Calculated properties

Ta<sub>2</sub>VO<sub>6</sub> (P-31m), neutral vanadium self-interstitial, calculated in a cell of 27 atoms by PBEsol (remark: doubtful: the moment doesn't fit the electron count, so bands are partly filled on this k-mesh) => total spin moment m<sub>s</sub> of the cell 5.619 Bohr magnetons, max. atomic spin moment m<sub>s</sub> 2.027 Bohr magnetons
RaCuB<sub>2</sub>O<sub>5</sub> (C2) by HSE06 (remark: doubtful) => calculated max. energy gap near E<sub>F</sub> 3.859 eV
TiNbRh6In4 (I4/mmm) by HSE12s => volume per atom 16.1 Å³ per atom
BaCuGa<sub>2</sub> (Cmcm), (001) surface, thickness t = 7.1 Å by r2SCAN+D3(BJ)-ATM => DOS near E<sub>F</sub> (about ±0.2 eV) 0.769 states/eV per atom
HfZrTi<sub>2</sub>N<sub>4</sub> (P4/mmm), Ge atom occupying a Ti lattice site (Ge<sub>Ti</sub>), 1-in-8 replacement by HSE06 => substitution energy E<sub>sub</sub> 5.49 eV
Zr<sub>3</sub>Co<sub>2</sub>Cu<sub>3</sub> (P-62m), (10-10) surface, thickness t = 11.3 Å by PBEsol => DOS near E<sub>F</sub> (about ±0.2 eV) 0.810 states/eV per atom
scheelite-type calcium molybdate, (001) surface, thickness t = 8.5 Å by CHGNet 0.3.0 (machine-learned potential) => surface energy γ 0.28 J/m2
Fe5Ni (C2/m) by EAM (force field) (remark: not the ground state) => lowest optical phonon frequency at Γ (imaginary shown as negative) 17.11 cm^-1
Zr<sub>4</sub>PtGa (P4/mcc) by OFR2 => DOS near E<sub>F</sub> (about ±0.4 eV) 1.222 states/eV per atom
ScNbCo2 (P4/mmm) by PET-OMat-S (machine-learned potential) => elastic modulus C<sub>44</sub> 60.18 GPa, Poisson's ratio ν<sub>H</sub> in the Hill approximation 0.283, polycrystalline longitudinal sound velocity 5.362 km/s, transverse wave speed c<sub>T</sub> in a polycrystalline solid 2.951 km/s, θ<sub>D</sub>^el 395.2 K
Ga4Al3N7 (Cm), B substituting for Ga (site 4 of 4), 1 in 8 by GAM (remark: doubtful: it includes the strain energy of another functional's geometry) => substitution energy E<sub>sub</sub> 0.73 eV
karrooite (magnesium dititanate) (Cmcm), P atom occupying an O lattice site (P<sub>O</sub>) (next to 1 Mg and 3 Ti), 1-in-30 replacement by SevenNet-l3i5 (machine-learned potential) => substitution energy E<sub>sub</sub> 6.58 eV
CaMgYZn (P4mm), (110) surface, 10.1 Å film by r2SCAN+SOC (remark: doubtful: it includes the strain energy of another functional's geometry) => surface energy γ 0.83 J/m2
Pd<sub>4</sub>NiCuSn<sub>2</sub> (Pmmm), neutral Pd on the Sn site (Pd<sub>Sn</sub>), calculated in a cell of 32 atoms by r2SCAN+SOC (remark: doubtful: the average over energy may be far from the value at the Fermi level itself, and can even change the other way) => DOS near E<sub>F</sub> (about ±0.4 eV) 0.452 states/eV per atom
SnSi<sub>2</sub>N<sub>4</sub> (Pm), Sb atom occupying a Si lattice site (Sb<sub>Si</sub>) (site 3 of 4), 1-in-8 replacement by r²SCAN => total spin moment m<sub>s</sub> of the cell 0.999 Bohr magnetons, max. atomic spin moment m<sub>s</sub> 0.325 Bohr magnetons
K2InBiCl6 (R3) by r²SCAN => lattice constant a 7.718 angstrom, c 19.80 angstrom
BeCdSSe (P3m1) by PBEsol+D3(BJ) => direction-averaged hole mass m<sub>h</sub> (harmonic mean) 0.345 m_0
Ca2RhAgN (P4/mmm) by TM => DOS near E<sub>F</sub> (about ±0.4 eV) 0.391 states/eV per atom
Hf<sub>2</sub>Zr<sub>2</sub>SiC<sub>2</sub> (Cmcm) by AM05 (remark: doubtful: it includes the strain energy of another functional's geometry) => ΔE<sub>f</sub> -0.84 eV per atom
InAl<sub>3</sub>P<sub>3</sub>As (Pmm2), neutral As self-interstitial (As<sub>i</sub>), calculated in a cell of 32 atoms by r²SCAN => max. displacement of host atoms 2.358 angstrom
TiRuSi (Pnma) by PET-OMat-S (machine-learned potential) => volume per atom 14.6 Å³ per atom [experiment: TiRuSi (Ima2): volume 14.16 Å³/atom (diffraction)]
BaMnPtO<sub>6</sub> (P312), (11-20) surface, thickness t = 10.2 Å by HSE06 => electron affinity (EA) 5.48 eV
Bi<sub>3</sub>SbGa<sub>2</sub>Te<sub>9</sub> (Cm), 2D slab, 2-layer slab by HSE06 => calculated smallest direct gap 0.920 eV
SnGe2STe2 (Pm), In substituting for Sn (next to 3 S and 3 Te), 1 in 4 by LDA => calculated max. energy gap near E<sub>F</sub> 0.658 eV, calculated gap between the highest occupied and lowest unoccupied levels 0.000 eV
ZrTiS4 (P2/m), sheet, 1 layer by r²SCAN (remark: doubtful) => effective mass of electrons 0.49 m_0
LiNbO3-type lithium tantalate, Zn atom occupying a Ta lattice site (Zn<sub>Ta</sub>), 1-in-8 replacement by TASK => total spin moment m<sub>s</sub> of the cell 2.999 Bohr magnetons, max. atomic spin moment m<sub>s</sub> 0.744 Bohr magnetons
TaNb<sub>2</sub>Mo<sub>3</sub> (Cmmm), Mn atom occupying a Mo lattice site (Mn<sub>Mo</sub>) (next to 4 Mo and 4 Nb), 1-in-12 replacement by r²SCAN => lattice constant a 3.208 angstrom, b-axis length 4.612 angstrom, c 13.37 angstrom, ⟨d⟩ from the doped site to its 8 NNs 2.752 angstrom, volumetric strain based on volume per atom -1.062 %
WPd2 (Immm) by EAM (force field) (remark: without LO-TO splitting) => highest phonon wavenumber at q = 0 (without LO–TO splitting) 166 cm^-1
VRh<sub>3</sub> (Pm-3m), Ti atom occupying a vanadium lattice site (Ti<sub>V</sub>), Ti doping level: 12.5% by HSE06 => DOS near E<sub>F</sub> (about ±0.4 eV) 0.423 states/eV per atom
Sc<sub>6</sub>IrAg<sub>5</sub> (C2/m), neutral Ir on the Ag site (Ir<sub>Ag</sub>) (site 2 of 3), calculated in a cell of 36 atoms by r²SCAN => mean outward NN displacement Δr around the defect -0.040 angstrom, max. displacement of host atoms 0.151 angstrom
GeSi<sub>7</sub> (C2/m), neutral Si self-interstitial (Si<sub>i</sub>), calculated in a cell of 48 atoms by HSE06 => calculated gap between the highest occupied and lowest unoccupied levels 0.000 eV
μ-Nb<sub>7</sub>Fe<sub>6</sub> by r2SCAN+rVV10 => total magnetic moment per atom 0.96 μB per atom